DFT results

K3AuBr2 (I4/mmm) was studied in r²SCAN+rVV10, where its atomic volume equals 35.2 Å³ per atom.

Within r²SCAN+rVV10, C12H12Cl2N2O3 (P-1) is found to have an atomic volume of 10.1 Å³ per atom.

Ba6AsP2O (P21/c) was studied in r²SCAN+rVV10, where its atomic volume equals 33.9 Å³ per atom.

Within r2SCAN, Ba7Mg (Fm-3m) is found to have an atomic volume of 59.5 Å³ per atom.

Within r2SCAN, La3Pt4Ge2 (C2/m) is found to have an atomic volume of 22.9 Å³ per atom.

C10H9N3O4 (P-1) was studied in r²SCAN+rVV10, where its atomic volume equals 9.2 Å³ per atom.

Within r2SCAN, PtAu2Zn2 (Cmmm) is found to have an atomic volume of 15.8 Å³ per atom.

RbKF6 (C2/m) was studied in r2SCAN, where its atomic volume equals 19.6 Å³ per atom.

Within r2SCAN, Zr2Pt3Al5 (Cmc21) is found to have an atomic volume of 16.9 Å³ per atom.

RaCdOSe (P63mc) was studied in r²SCAN+rVV10, where its atomic volume equals 26.3 Å³ per atom.

Measurements on C4H2N2O4 (P212121) find a volume of 9.84 Å³/atom (2 K, diffraction). Within r²SCAN+rVV10, C4H2N2O4 (P212121) is found to have an atomic volume of 9.5 Å³ per atom.

Within r2SCAN, Na2AlF5 (Cmcm) is found to have an atomic volume of 13.5 Å³ per atom.

YScPd14 (P4/mmm) was studied in r2SCAN, where its atomic volume equals 15.7 Å³ per atom.

Sc2AgC (R-3m) was studied in r2SCAN, where its atomic volume equals 17.2 Å³ per atom.

Within r²SCAN+U, NiTi3Sb2(PO4)6 (R3) is found to have an atomic volume of 13.2 Å³ per atom.

Within r2SCAN, Mg2IrAl3 (R-3m) is found to have an atomic volume of 16.6 Å³ per atom.

Within r2SCAN, LaY3 (R-3m) is found to have an atomic volume of 35.0 Å³ per atom.

Within r²SCAN+rVV10, La3BiNSe (P21/m) is found to have an atomic volume of 31.0 Å³ per atom.

Tl2ZnNp3O12 (C2/m) was studied in r2SCAN, where its atomic volume equals 17.3 Å³ per atom.

CuAg8In2 (C2/m) was studied in r2SCAN, where its atomic volume equals 17.7 Å³ per atom.

Ba3ZrTa4O15 (P4/mbm) was studied in r2SCAN, where its atomic volume equals 14.1 Å³ per atom.

Within r2SCAN, BaNb2O3(PO4)2 (R-3m) is found to have an atomic volume of 14.7 Å³ per atom.

Y6Ir5Al7 (P63/mcm) was studied in r2SCAN, where its atomic volume equals 18.4 Å³ per atom.

CsYSiS4 (P21) was studied in r²SCAN+rVV10, where its atomic volume equals 26.5 Å³ per atom.

Within r2SCAN, V6Mo (C2/m) is found to have an atomic volume of 13.7 Å³ per atom.

Rb4NaPa3Te8 (R-3m) was studied in r²SCAN+rVV10, where its atomic volume equals 38.3 Å³ per atom.

Li2HgZnF8 (C2/m) was studied in r2SCAN, where its atomic volume equals 11.7 Å³ per atom.

Within r2SCAN, CaLaIn2 (Fm-3m) is found to have an atomic volume of 29.8 Å³ per atom.

C16H26Cl2CoN2O2 (P-1) was studied in r²SCAN+rVV10, where its atomic volume equals 8.9 Å³ per atom.

Within r2SCAN, BaIrPdGa2 (P4/nmm) is found to have an atomic volume of 20.6 Å³ per atom.

Within r2SCAN, TlBeF3 (Pnma) is found to have an atomic volume of 15.5 Å³ per atom.

Sc2NpPuO8 (Cmmm) was studied in r²SCAN+U, where its atomic volume equals 13.3 Å³ per atom.